Crystal	Symmetry	Case	Functional	Remark	Average volume per atom [Å³/atom]	observed
ordered Sc0.25In0.25Al0.5N	I-42m, no. 121	-	PET-OMat-S (machine-learned potential)	-	12.8	-
Sr2TiSnO6	P4/mmm, no. 123	-	rigid-ion Morse (force field)	-	12.8	-
InGaS3	R32, no. 155	+1.6% biaxial strain in the (0001) plane	DFT (PBEsol)	-	20.3	-
Mn3AgN	P-4m2, no. 115	-1.5% biaxial strain in the (001) plane	MACE-MPA-0 (machine-learned potential)	doubtful	12.2	unstrained Mn3AgN (Pm-3m): volume = 12.99 Å³/atom (diffraction)
ditantalum carbide (Ta2C)	R-3m, no. 166	-	DFT (PBE)	-	13.9	Ta2C (P-3m1): volume = 13.77 Å³/atom (293 K, diffraction)
Sc4AlGaN6	C2, no. 5	-	DFT (PBE)	-	10.7	-
tetragonal BiOBr	P4/nmm	-	PBE+D3(BJ)	-	20.9	volume = 20.64 Å³/atom (diffraction)
Au2Ag2In	P3m1, no. 156	-	PET-OMat-S (machine-learned potential)	-	19.2	-
FeCoB	Ima2, no. 46	+3% biaxial strain in the (001) plane	MACE-MPA-0 (machine-learned potential)	-	9.2	-
K2PO3F	Pnma	+1.2% uniaxial strain along [100]	PET-OMat-S (machine-learned potential)	-	17.4	unstrained K2PO3F (Pnma): volume = 16.29 Å³/atom (diffraction)
SrRu2As2	I4/mmm, no. 139	-	PET-OMAD-S (machine-learned potential)	-	19.0	-
ordered In0.75Al0.25As	R3m, no. 160	-2.4% biaxial strain in the (0001) plane	PBE+D3(BJ)	-	26.4	-
cesium thallium trichloride (CsTlCl3)	Fm-3m, no. 225	+2% uniaxial strain along [110]	DFT-LDA	-	32.0	-
Au2ZnSiS4	I-42m	at 2 GPa	DFT (r2SCAN)	-	20.0	-
ZrTi2O6	C2, no. 5	-	rigid-ion Morse (force field)	doubtful	21.8	-
BaTiO3	I4/m	+2% biaxial strain in the (001) plane	PET-OMat-S (machine-learned potential)	-	16.3	unstrained BaTiO3 (R3m): volume = 12.84 Å³/atom (diffraction)
TiVO4	I-4m2, no. 119	started as Imm2	SevenNet-0 (machine-learned potential)	-	11.6	-
cubic potassium metatantalate	-	-1.5% uniaxial strain along [111]	PET-OMat-S (machine-learned potential)	-	13.0	unstrained KTaO3 (Pm-3m): volume = 12.69 Å³/atom (298 K, diffraction)
MgNiCr4O8	F-43m	+3.6% biaxial strain in the (111) plane	PET-OMat-S (machine-learned potential)	-	11.4	-
CaMn3Si7	R-3c, no. 167	-	DFT (PBE)	-	14.7	-
Sn3Ge2Pb	P3m1	-	DFT (PBE)	-	33.5	-
kyanite (Al2SiO5)	P-1	-	PET-MAD-S 1.6 (machine-learned potential)	-	9.2	volume = 9.17 Å³/atom (298 K, diffraction)
In2GaSb3	P3m1, no. 156	+3% biaxial strain in the (0001) plane	DFT-LDA	-	33.1	-
hafnium(IV) oxide (HfO2)	P42/nmc, no. 137	at 20 GPa	MACE-MPA-0+D3(BJ) (machine-learned potential)	-	10.0	HfO2 (P21/c) at ambient pressure: volume = 11.53 Å³/atom (diffraction)
PtPdTe4	P21/c, no. 14	-1.2% uniaxial strain along [001]	DFT-LDA	-	23.8	-
Zr3Ni5Si8	Pmm2, no. 25	at 2 GPa	MACE-MPA-0 (machine-learned potential)	-	13.7	-
Au4PbSiSb4	Amm2, no. 38	-	DFT (PBEsol)	-	25.0	-
thallium tantalum selenide (Tl3TaSe4)	I-43m, no. 217	-	revTPSS	-	30.8	-
cubic lead hafnium oxide	Pm-3m, no. 221	-	SevenNet-l3i5 (machine-learned potential)	-	14.4	PbHfO3 (Pbam): volume = 14.10 Å³/atom (100 K, diffraction)
W2SSe3	P3m1	-1% uniaxial strain along [1-100]	SevenNet-l3i5+D3(BJ) (machine-learned potential)	-	19.2	-
Ba	Im-3m	-	DFT (r2SCAN)	-	64.8	volume = 62.50 Å³/atom (5 K, diffraction)
Te2As2S	C2/m, no. 12	-	PBE+D3(BJ)	-	24.7	-